Simulation summary

Ga3In5Se6S2 (space group P3m1, No. 156), -0.8% [0001] uniaxial strain
functional: PBE+D3(BJ)
atomic volume: 26.6 Å³ per atom

InGa3Se2S2 (space group P3m1), -0.75% biaxial strain in the (0001) plane
functional: optB88-vdW
atomic volume: 25.2 Å³ per atom

M'-TaYO4 (space group P2/c, No. 13)
functional: vdW-DF
atomic volume: 13.0 Å³ per atom
experiment: volume = 12.25 Å³/atom (diffraction)

ordered Ta0.5Nb0.5C (space group P4/mmm, No. 123)
functional: WC
atomic volume: 11.1 Å³ per atom

MoTiN2 (space group P-6m2, No. 187), at p = 3 GPa
functional: DFT (r2SCAN)
atomic volume: 9.8 Å³ per atom

TaTe4 (space group P4/mcc, No. 124)
functional: PET-MAD-S 1.6 (machine-learned potential)
atomic volume: 30.3 Å³ per atom
experiment: TaTe4 (P4cc): volume = 28.89 Å³/atom (diffraction)

PdFe (space group Pm-3m, No. 221)
functional: MACE-MPA-0 (machine-learned potential)
remark: not the ground state
atomic volume: 14.4 Å³ per atom

NiPdRuSi6 (space group I4mm, No. 107)
functional: SevenNet-0 (machine-learned potential)
atomic volume: 14.9 Å³ per atom